Calculated properties

- LaLuMg2 [Fm-3m]: isotropic Eliashberg theory in PBEsol superconducting temperature by isotropic Eliashberg theory 0.2 K
- tetragonal Y₃AsS₂ [I4/mmm]: r²SCAN net magnetic moment 0.00 μB per atom
- tetragonal BaPd₂Al₂ [I4/mmm]: r²SCAN, for the best-conducting or the mean polarisation energy of the lowest plasmon for the best-conducting or the mean polarisation 10.42 eV
- HgICl [I212121]: a fit to the RPA's screening (on r²SCAN's bands) inverse range of the screening 1.17 Å⁻¹
- tetragonal LaCuGa₆ [P4/mmm]: r²SCAN net magnetic moment 0.00 μB per atom
- tetragonal CuAl₃As₂Se₂ [P-4m2]: r²SCAN electronic permittivity 7.60, lowest optical vibration at Γ 61 cm⁻¹, highest vibration at Γ, with the longitudinal shift 405 cm⁻¹
- orthorhombic LaRe₄Ge₂ [Cmmm], element: Ge: PBEsol, harmonic lowest optical phonon at Γ (negative if imaginary) by PBEsol 97 cm⁻¹, highest phonon at Γ without the LO shift by PBEsol 251 cm⁻¹, lowest phonon among the waves that double the cell (negative if imaginary) by PBEsol 49 cm⁻¹, most imaginary phonon (negative, or 0 if there is none) by PBEsol 0 cm⁻¹, top of the phonon spectrum by PBEsol 273 cm⁻¹, mean phonon frequency by PBEsol 159 cm⁻¹
- beta-CsBiS2 [P21/c]: r²SCAN+rVV10 density 5.07 g/cm³, cohesive energy 3.27 eV/atom
- NaH [P63/mmc]: r²SCAN density 1.21 g/cm³, energy above competing phases 36 meV/atom [expt.: NaH (Fm-3m): density 1.36 g/cm³ (298 K)]
- Mg2IrPt [Fm-3m]: PBEsol phonon-limited resistivity at 300 K along the best direction 3.11 μΩ cm, ratio of the highest to the lowest resistivity by direction 1.00, phonon-limited resistivity at 77 K by Ziman's formula 0.60 μΩ cm, rise of the phonon-limited resistivity with temperature at 300 K 0.36 % per K, Drude lifetime of the electrons at 300 K 33.3 fs, plasma energy in PBEsol 6.88 eV
- orthorhombic CaNi₃Zn₂ [Cmmm]: r²SCAN formation energy -0.25 eV per atom
- hexagonal MgZrS₂ [P6₃/mmc]: r²SCAN net magnetic moment 0.00 μB per atom
- orthorhombic Dy₃Hg₂ZnSn₂ [Cmcm]: r²SCAN (remark: 4f moments left out) net magnetic moment 0.00 μB per atom
- trigonal CdSb₂O₆ [P-31m]: an optimally tuned hybrid with spin-orbit coupling calculated band gap 4.44 eV [expt.: band gap 3.48 eV (powder, diffuse reflectance)]
- orthorhombic ScNiSn [Pnma]: r²SCAN phonon-limited resistivity at 300 K along the best direction in r2SCAN 22.90 μΩ cm, ratio of the highest to the lowest resistivity by direction in r2SCAN 1.8, phonon-limited resistivity at 77 K by Ziman's formula in r2SCAN 5.69 μΩ cm, rise of the phonon-limited resistivity with temperature at 300 K in r2SCAN 0.355 % per K, Drude lifetime of the electrons at 300 K in r2SCAN 11.8 fs, plasma energy in r2SCAN 3.61 eV
- tetragonal CuIn₅Se₈ [P-4]: the Wannier-Mott model (on r²SCAN's masses and permittivity) radius of the exciton by the Wannier-Mott model 66.1 Å, binding energy of the exciton by the Wannier-Mott model 0.012 eV
- monoclinic TlAgCdSe₂ [P2/m]: r²SCAN, of the electrons alone, at long wavelengths birefringence 0.116, refractive index 3.040
- tetragonal HfNbCN [P4/mmm]: r²SCAN net magnetic moment 0.00 μB per atom
- BaPtIn2 [Cmcm]: r²SCAN formation energy -0.78 eV per atom
- orthorhombic TlSrPS₄ [Pnma]: r²SCAN+rVV10 net magnetic moment 0.00 μB per atom
- AcAgBi2 [P4/nmm]: r²SCAN resistivity at 300 K of a square wire 8 nm wide in r2SCAN 49.3 μΩ cm
- tetragonal CaIn₅Sn₂ [I4/mmm]: PBEsol with the coupling to phonons Sommerfeld coefficient γ 20.77 mJ/(mol K²)
- Li3(N3)Cl2 [C2/m]: r²SCAN volume 14.1 Å³ per atom
- monoclinic CaPbSb₂Br₄ [P2₁/m]: HSE06 calculated least direct gap 1.63 eV